YMoFe11 (Imm2, No. 44) / r²SCAN / V/N: 13 Å^3/atom
MnFe5 (P4/mmm, No. 123) / r²SCAN / V/N: 12 Å^3/atom
Zr5Si3H (P63/mcm, No. 193) / r²SCAN / V/N: 17 Å^3/atom
Zr2Mo2C3 (R-3m, No. 166) / r²SCAN / V/N: 13 Å^3/atom
V2OF8 (P2/c, No. 13) / HSE06 / V/N: 18 Å^3/atom
Ta3AlC (Pm-3m, No. 221) / r²SCAN / V/N: 16 Å^3/atom
cubic CdSe (F-43m, No. 216) / r2SCAN+rVV10 / V/N: 28 Å^3/atom [expt.: CdSe (P63mc): volume = 28.05 Å³/atom (diffraction)]
ordered CaTe0.8S0.2 (Immm, No. 71) / r²SCAN / V/N: 31 Å^3/atom